Computed values

GGA-PBEsol run on La8O4SeS7 (Pm) finished: formation energy = -2.72 eV per atom
LDA run on Ga2SeS (Pmn2_1) (remark: doubtful: it includes the strain energy of another functional's geometry) finished: formation energy = -0.59 eV per atom
r2SCAN+rVV10 run on SrPdPt4 (P-6m2) (remark: doubtful: it includes the strain energy of another functional's geometry) finished: formation energy = -0.57 eV per atom
GGA-PBE run on Ge2Sb2Se2TeS2 (Cm) finished: formation energy = -0.16 eV per atom
MS2 run on CsYHgSe3 (Cmcm) (remark: doubtful: it includes the strain energy of another functional's geometry) finished: formation energy = -1.37 eV per atom
LDA run on BN (P-6m2), isolated sheet, thickness 1 layer finished: formation energy = -1.54 eV per atom
GGA-PBE run on MoSiC2 (R3m) finished: formation energy = 0.25 eV per atom
MACE-MPA-0 (machine-learned potential) run on Ga2Al2NP3 (Cm) finished: formation energy = -0.53 eV per atom
LDA run on Sn4SiGe3O16 (Imm2) (remark: doubtful: it includes the strain energy of another functional's geometry) finished: formation energy = -1.96 eV per atom
WC run on SiGe7 (P-43m) (remark: doubtful: it includes the strain energy of another functional's geometry) finished: formation energy = 0.01 eV per atom
PET-OMat-S (machine-learned potential) run on MnFe2Ni (P4/mmm) finished: formation energy = 0.02 eV per atom
PET-OMat-S+D3(BJ) (machine-learned potential) run on GaIn3Sb3As (Aem2) finished: formation energy = -0.07 eV per atom
SevenNet-0 (machine-learned potential) run on CuYOS (R3m) finished: formation energy = -1.85 eV per atom
PET-MAD-S 1.6 (machine-learned potential) run on AlB5N6 (P-62m) (remark: doubtful: it includes the strain energy of another functional's geometry) finished: formation energy = -1.21 eV per atom
r²SCAN run on argutite (GeO2) finished: formation energy = -1.86 eV per atom [experimental value: formation enthalpy = -580.1 kJ/mol (298.15 K)]
optB88-vdW run on WReS4 (Cm) finished: formation energy = -0.76 eV per atom
PET-MAD-S 1.6+D3(BJ) (machine-learned potential) run on Sb2Te3 (R-3m) finished: formation energy = -0.16 eV per atom [experimental value: formation enthalpy = -0.117 eV/atom (rhombohedral, 298 K)]
GGA-PBE run on HfZrTiWSi8 (P2) finished: formation energy = -0.45 eV per atom
MACE-MPA-0 (machine-learned potential) run on Cd5Zn3S4Se4 (Cm) finished: formation energy = -0.65 eV per atom
SevenNet-l3i5 (machine-learned potential) run on TiO2 (Pnma) finished: formation energy = -3.04 eV per atom [experimental value: TiO2 (P42/mnm): formation enthalpy = -943.9 kJ/mol (298 K, CODATA review of thermochemical data)]
LDA run on IrSn2 (Fm-3m) (remark: doubtful: it includes the strain energy of another functional's geometry) finished: formation energy = -0.21 eV per atom
GGA-PBEsol run on Pb2ZrTiO6 (Imm2) finished: formation energy = -2.50 eV per atom
PET-OMat-S (machine-learned potential) run on C49 HfSi2 finished: formation energy = -0.55 eV per atom
PBEsol+D3(BJ) run on Bi4AsTe2Se2Br (Cm) finished: formation energy = -0.30 eV per atom